formula; symmetry; system; theory; result; experiment
Pt3LiB; P-62m; -; r²SCAN; ΔEf -0.42 eV/atom; -
(0001)-oriented 2H-NbLiS2 surface; -; against: TiO2; r²SCAN+rVV10; "semi-local DFT ionization potential (IP) 2.00 eV; χ (semilocal DFT) 1.10 eV"; -
AcAsO3; P2_1/m; -; r²SCAN; mean atomic volume 15.3 Å3/atom; -
(11-20)-oriented PdRe surface; P-6m2; -; r²SCAN+rVV10; surface energy 3.09 J/m^2; -
ThGeS; I4/mmm; -; PBE; mean atomic volume 22.5 Å3/atom; volume 22.18 Å³/atom (diffraction)
NiGeSb; P2_1/c; -; r²SCAN; mean atomic volume 18.0 Å3/atom; -
CuYS2; Pnma; compare: structure; BEEF-vdW; "formation energy calculated with the BEEF-vdW functional -1.416 eV/atom; Bayesian error estimate for the energy of formation (BEEF-vdW) 0.145 eV/atom; BEEF-vdW error estimate for the energy above the trial's reported lower-lying structure 24 meV/atom; ensemble probability of a negative energy relative to the trial's reported lower-energy structure 66 %"; -
CsLa8Sb4; P4/mmm; no spin; PBE; mean atomic volume 43.6 Å3/atom; -
CdHg2MgS4; P-4m2; -; r²SCAN; mean atomic volume 25.0 Å3/atom; -
InLa6N3; Amm2; -; PBE; total magnetic moment per atom 0.00 μB/atom; -
ThCoSn; P-62m; (11-20) surface, no spin; r²SCAN+rVV10; surface energy 1.65 J/m^2; -
TiN: the TiN(001) surface with 1 N, 1 O and 2 H added, structure 08a0b0; -; -; r²SCAN; net change in energy since the start -5.71 eV; -
Pd2LuSr; Fm-3m; -; r²SCAN; ΔEf -0.63 eV/atom; -
Ir2SiB2; I4/mmm; -; PBE; ΔEf -0.23 eV/atom; -
ReMoAlO8; P2_1/m; -; r²SCAN; ΔEf -2.21 eV/atom; -
Ti2B2C; R-3m; -; PBEsol; mean atomic volume 9.0 Å3/atom; -